Simulation summary

* Cs2MnSnO4 in I-4: r²SCAN+U formation energy per atom -1.83 eV atom⁻¹
* Ra4Cu2Sc2O9 in Fmmm: r²SCAN+U formation energy per atom -2.67 eV atom⁻¹
* Cs2AmO4 in I4/mmm: DFT (r2SCAN) formation energy per atom -2.12 eV atom⁻¹
* CaPdSn3 in I4mm: DFT (r2SCAN) formation energy per atom -0.49 eV atom⁻¹
* Ti2FeNi in P4/mmm: DFT (r2SCAN) formation energy per atom -0.28 eV atom⁻¹; vs measured: Ti2FeNi (alloy, Pm-3m): formation enthalpy -136.8 kJ/mol (300 K, solution calorimetry in liquid Al)
* CuFe2I6Br2 in P-1: r²SCAN+U+rVV10 formation energy per atom -0.24 eV atom⁻¹
* Sc3S4 in C2/m: DFT (r2SCAN) formation energy per atom -2.17 eV atom⁻¹
* ZrInBi2 in P4/mmm: r²SCAN+rVV10 formation energy per atom -0.22 eV atom⁻¹